Computed values

PBEsol run on ordered Ga0.2Al0.8As in Cm finished: E_form = -0.41 eV/atom
PBEsol run on Ca5Si3 in I4/mcm finished: E_form = -0.52 eV/atom [experiment: formation enthalpy = -442 kJ/mol, or -0.573 eV per atom (give or take 0.036, at 298 K, from vapour pressures by Knudsen effusion)]
LDA run on cadmium lead copper oxide (CdPb3Cu2O6) in P4mm (remark: doubtful: it includes the strain energy of another functional's geometry) finished: E_form = -1.00 eV/atom
PBEsol run on indium selenide (In6Se7) in P21/m finished: E_form = -0.48 eV/atom